With GW (G₀W₀@r2SCAN), we obtain for Br2ISn in C2/m (-2% (001) biaxial strain) a calculated bandgap of 4.13 eV.
Calculations on Co7Rh in I4/mmm with DFT-r2SCAN yield an atomic volume of 11.5 Å3/atom.
With SOGGA, we obtain for Mo2Co3Si in P63/mmc an electronic density of states near the Fermi level (within about 0.4 eV) of 1.150 states/eV per atom.
With MACE-MPA-0 (machine-learned potential), we obtain for CGe5Si10 in P3m1 a B0 of 74 GPa.
Calculations on LaRu2FeO6 in R3 with PET-OMat-S (machine-learned potential) (remark: without LO-TO splitting) yield a highest Γ-point phonon frequency of 563 cm-1.
Calculations on CoHf2Si2 in C2/m (+1.5% (001) biaxial strain) with SevenNet-0 (machine-learned potential) yield an atomic volume of 15.8 Å3/atom.
With rVV10, we obtain for CH4N2Se in Pmc21 (at 2 gigapascals) a calculated direct band gap of 2.526 eV.
With PET-OMat-S (machine-learned potential), we obtain for AlHf5Rh4 in P4/mmm an atomic volume of 17.7 Å3/atom.
Calculations on CaPt2SiZn in P4/nmm with DFT-r2SCAN yield an enthalpy of formation of -0.95 eV atom⁻¹.
Measurements on ZnIn2Se4 (I-4) find a band gap of 1.82 eV. With DFT-HSE06, we obtain for ZnIn2Se4 in P-42m a calculated bandgap of 1.85 eV.
With DFT-HSE06, we obtain for AlTl8 in I4/mmm an atomic volume of 29.0 Å3/atom.
Calculations on Cl4CuLi3 in R3m with DFT-HSE06 yield an atomic volume of 20.4 Å3/atom.
Measurements on I (Cmce) find a volume of 42.63 Å³/atom (diffraction). Calculations on iodine (I) in I4/mmm with HSE06+D3(BJ) yield an atomic volume of 34.7 Å3/atom.
With DFT-PBEsol, we obtain for CoNiSi2V2 in P-4m2 ((001) biaxial strain, ε∥ = +1%, ε⊥ = 0) an electronic density of states near the Fermi level (within about 0.2 eV) of 1.088 states/eV per atom, a maximum atom-resolved spin moment of 0.237 μB, an E_strain of 3.455 meV/atom and a half-trace of the in-plane stress tensor (compression negative) of 4.256 GPa.
With MS2, we obtain for AlAsGaP in Pmm2 (-1% (001) biaxial strain) a calculated bandgap of 1.46 eV.
With DFT-r2SCAN, we obtain for Mg2CoCuO6 in R3 (on the lattice of Mg2IrCuO6) (remark: doubtful) a magnetic moment of 0.40 μ_B/atom.